Calculated properties

## thortveitite-type indium digermanate
DFT (PBE) results
lattice constant a: 6.756 Å
lattice constant b: 8.949 Å
lattice constant c: 5.005 Å
density: 5.476 g/cm³
mean distance to the nearest neighbour: 1.837 Å
β of the conventional cell: 102.6 °
expt.: a = 6.647, b = 8.773, c = 4.918 Å (300 K, X-ray diffraction, on the paper's own axes)